DFT results

1. AlB2-type ScB2 (P6/mmm), at 6 GPa: GGA-PBEsol phonon-limited resistivity at 300 K 7.1 μΩ cm; vs experiment: ScB2 (P6/mmm) at ambient pressure: resistivity 55 μΩ cm (293 K, approximate, read from a figure)
2. InO7ScSi2 (C2): GGA-PBEsol longitudinal speed of sound in a polycrystal 7.766 km/s, transverse speed of sound in a polycrystal 3.992 km/s, elastic Debye temperature 584.7 K
3. zinc-blende GaAs (F-43m), +1.5% shear strain between [110] and [001]: HSE06@PBE calculated band gap 1.06 eV; vs experiment: unstrained GaAs (cubic, F-43m): band gap 1.4 eV (298 K)
4. mercury(II) fluoride (Fm-3m), -2.4% uniaxial strain along [111], other dimensions held: r²SCAN energy relative to the unstrained cell 4.102 meV/atom, uniaxial stress, positive in tension -3.242 GPa
5. CsCl-type RuTi: GGA-PBEsol volume 14.1 Å³/atom; vs experiment: volume 14.42 Å³/atom (diffraction)
6. C15 ZrMo2 (Fd-3m), +1.2% biaxial strain in the (001) plane: GGA-PBEsol resistivity times mean free path, ρλ (along c) 11.81 10⁻¹⁶ Ω m², energy relative to the unstrained cell 3.929 meV/atom, mean in-plane stress, positive in tension 2.828 GPa
7. CSc3Sn (Pm-3m): PET-OMAD-S (machine-learned potential) shear modulus (Hill average) 82.94 GPa, Young's modulus (Hill average) 196.2 GPa, elastic constant C11 231.7 GPa, elastic constant C12 38.98 GPa, elastic constant C44 75.04 GPa, Poisson's ratio (Hill average) 0.183
8. MgTe2Zn (P63mc): GGA-PBE calculated band gap 1.30 eV